First-principles data

With DFT-PBEsol, we obtain for tetragonal VNbO₄ (space group I4̄m2) an average volume per atom of 12 A^3/atom.
Calculations on trigonal InGa₃Te₄ (space group P3m1) (+1.5% uniaxial strain along [1-100]) with rVV10 yield an average volume per atom of 33 A^3/atom.
With DFT-PBE, we obtain for trigonal TaNbC₂ (space group P3̄m1) an average volume per atom of 11 A^3/atom.
Calculations on Cd3Sn5Se8 (space group Fmm2) with vdW-DF-C09 yield an average volume per atom of 27 A^3/atom.
Calculations on monoclinic Sc₅InN₆ (space group C2/m) with DFT (r2SCAN) yield an average volume per atom of 12 A^3/atom.
Experimentally, Ag2S (P21/c) has a volume of 18.93 Å³/atom (diffraction). With DFT-PBEsol, we obtain for cubic Ag₂S (space group Pn3̄m) an average volume per atom of 25 A^3/atom.
Calculations on trigonal PbMg₂Se₃ (space group P3̄m1) with PET-OMat-S (machine-learned potential) yield an average volume per atom of 24 A^3/atom.
Experimentally, BaTiO3 (Pm-3m) has a volume of 12.87 Å³/atom (diffraction). With rigid-ion Morse (force field), we obtain for cubic BaTiO₃ (space group Pm3̄m) an average volume per atom of 13 A^3/atom.
Calculations on trigonal SnZrSe₄ (space group P3̄m1) with rev-vdW-DF2 yield an average volume per atom of 26 A^3/atom.
With DFT-PBEsol, we obtain for CoFeB (space group Ima2) (-1.6% biaxial strain in the (001) plane) an average volume per atom of 8 A^3/atom.
Calculations on rhombohedral Cd₅ZnSe₆ (space group R3) with DFT-PBE yield an average volume per atom of 29 A^3/atom.
With GFN1-xTB (tight binding), we obtain for rhombohedral GeSi₄ (space group R3̄m) (-0.5% biaxial strain in the (0001) plane) an average volume per atom of 22 A^3/atom.
As measured, SiS2 (I-42d) has a volume of 21.34 Å³/atom (diffraction). Calculations on tetragonal SiS2 (space group I-42d) with DFT (r2SCAN) yield an average volume per atom of 22 A^3/atom.
Calculations on monoclinic Ga₅AlN₆ (space group Cm) (-3.6% biaxial strain in the (001) plane) with DFT-PBEsol yield an average volume per atom of 11 A^3/atom.
Calculations on Ta2WCN2 (space group Pm) (+1.2% biaxial strain in the (010) plane) with DFT-PBE yield an average volume per atom of 12 A^3/atom.
Calculations on monoclinic WGeSi₂O₈ (space group C2/m) (+0.5% uniaxial strain along [010]) with PET-OMat-S (machine-learned potential) yield an average volume per atom of 10 A^3/atom.
With PET-OMAD-S (machine-learned potential), we obtain for InAl2N2As (space group I-4m2) an average volume per atom of 16 A^3/atom.
Calculations on trigonal Hf₆O (space group P3̄1c) (+1% biaxial strain in the (0001) plane) with PET-OMat-S (machine-learned potential) yield an average volume per atom of 20 A^3/atom.
Calculations on trigonal Nb₂S₃Se (space group P3m1) with GFN1-xTB (tight binding) yield an average volume per atom of 16 A^3/atom.
Calculations on inverse spinel Mg₂TiO₄ (space group Imma) with DFT-PBE yield an average volume per atom of 11 A^3/atom.
Calculations on tetragonal Sc₂CH₂ (space group I4̄m2) with DFT-PBEsol yield an average volume per atom of 17 A^3/atom.
As measured, unstrained InTe (Fm-3m) has a volume of 29.22 Å³/atom (diffraction). With DFT-PBE, we obtain for InTe (space group Fm-3m) (-2% uniaxial strain along [001]) an average volume per atom of 31 A^3/atom.
With DFT-PBEsol, we obtain for rhombohedral TlGeI₃ (space group R3m) an average volume per atom of 40 A^3/atom.
Experiment gives TaVO5 (Pnma) a volume of 16.19 Å³/atom (diffraction). With DFT-PBEsol, we obtain for tetragonal TaVO₅ (space group I4mm) an average volume per atom of 17 A^3/atom.
Calculations on RuNi3Ge3Si (space group Pm) (-2.4% biaxial strain in the (001) plane) with DFT-PBE yield an average volume per atom of 13 A^3/atom.
Calculations on monoclinic MgSnGe₂Sb₄ (space group Cm) (+1.5% uniaxial strain along [010]) with DFT-PBE yield an average volume per atom of 28 A^3/atom.
Calculations on trigonal W₃ZrS₄Se₄ (space group P3m1) with PBE+D3(BJ) yield an average volume per atom of 19 A^3/atom.
With DFT-PBE, we obtain for trigonal EuSiN₂ (space group P3m1) an average volume per atom of 14 A^3/atom.
With DFT-PBE, we obtain for orthorhombic Ba₂SI₂ (space group Ibam) an average volume per atom of 46 A^3/atom.
With SevenNet-l3i5 (machine-learned potential), we obtain for trigonal YSc₂N₃ (space group P3̄m1) (+0.5% biaxial strain in the (0001) plane) an average volume per atom of 13 A^3/atom.
With DFT-PBEsol, we obtain for tetragonal CuPbO₂ (space group P4mm) (at 3 GPa) an average volume per atom of 14 A^3/atom.
Calculations on MgZnSn2O6 (space group R3) with PBE+D3(BJ) yield an average volume per atom of 12 A^3/atom.